DFT results

SrAg2SiS4 in I222 by r²SCAN+D3(BJ) → theoretical electronic band gap 1.12 eV; vs experiment: SrAg2SiS4 (tetragonal, I-42m): band gap 2.08 eV
TaPd5 in P2/m by r²SCAN+SOC → volume per atom 15.2 Å³ per atom
B2PAs in Pmc2_1, (001) in-plane biaxial strain of -1.2% by r²SCAN-L → theoretical electronic band gap 1.07 eV
ZrCuSn in P6_3mc by rSCAN → E_f -0.42 eV/atom
Al4AsTe3 in I4/mmm by LDA → density of states N(E) averaged over approximately EF ± 0.2 eV 0.306 states/eV per atom, Voigt–Reuss–Hill shear modulus 35.56 GPa, Young's modulus (Voigt–Reuss–Hill average) 90.66 GPa, c11 139.4 GPa, c12 30.41 GPa, c13 38.26 GPa
Hf2PtS5Se in P3m1, under uniaxial strain of +1% in the [1-100] direction by r²SCAN+D3(BJ) → lowest ω_opt(Γ) (< 0 if imaginary) 20.82 cm^-1
Nb3CoMo4 in P4/mmm by r²SCAN (remark: without LO-TO splitting) → highest phonon wavenumber at q = 0 (without LO–TO splitting) 258 cm^-1
LaRh2Li4 in I4/mmm by GGA-PBEsol → volume per atom 15.6 Å³ per atom
BaCd2AuZn in I4mm by GGA-PBEsol → E_f -0.37 eV/atom
Cr3Si in Fm-3m, using the Co3Si cell parameters by r²SCAN (remark: doubtful) → average nearest-neighbor distance 2.399 Å, avg. NN distance at the Cr site (8 neighbors) 2.399 Å
AgInP2Se5S in P1 by GW (G0W0 from PBEsol) → theoretical electronic band gap 1.55 eV
AgTlSnCl6 in P312 by optB88-vdW → volume per atom 30.4 Å³ per atom
AgNO3 in R-3c by r²SCAN → volume per atom 13.0 Å³ per atom; vs experiment: AgNO3 (Pbca): volume 12.97 Å³/atom (diffraction)
K3Tl2InO6 in C2/m by MACE-MPA-0 (machine-learned potential) (remark: without LO-TO splitting) → highest phonon wavenumber at q = 0 (without LO–TO splitting) 410 cm^-1
BaSr3Cu2O4Se2 in I4mm by GGA-PBEsol → density of states N(E) averaged over approximately EF ± 0.4 eV 0.344 states/eV per atom, Voigt–Reuss–Hill shear modulus 39.70 GPa, Young's modulus (Voigt–Reuss–Hill average) 100.6 GPa, max. Γ phonon freq. (computed cell) 518.5 cm^-1, excess enthalpy over a mechanical mixture of P4/mmm Ba2CuO2Se and P4/mmm Sr2CuO2Se 4.626 meV per atom, polycrystalline Poisson's ratio ν (Hill average) 0.267
TiNb2Al in P4_2/mmc by r²SCAN → crystal density 6.308 g/cm^3, average nearest-neighbor distance 2.619 Å, lattice parameter a 5.114 Å, cell parameter along the c axis 5.248 Å, avg. NN distance at the Al site (12 neighbors) 2.884 Å
CsClF2 in C2/m by GGA-PBEsol → lowest ω_opt(Γ) (< 0 if imaginary) 63.04 cm^-1, mean clamped-ion dielectric constant 2.175, mean long-wavelength refractive index 1.475
NiO2F2 in P-1 by r²SCAN+rVV10 (remark: doubtful) → average electron effective mass 2.93 m_e
LiAlSn2O6 in R3 by mBJ (remark: doubtful) → hole effective mass mh* harmonically averaged over directions 2.529 m_e
Cu2SiSe3 in Cmc2_1 by GGA-PBEsol → average electron effective mass 0.08 m_e
CaRuPb2O6 in R-3 by HISS → theoretical electronic band gap 0.00 eV
Ta5W3 in P4/mmm by rMS-RPBEl → density of states N(E) averaged over approximately EF ± 0.2 eV 0.878 states/eV per atom
AuSbS2 in Pnma by r²SCAN+D3(BJ)-ATM → E_f -0.14 eV/atom
Li4ZnN2 in R-3m by GGA-PBEsol → E_f -0.45 eV/atom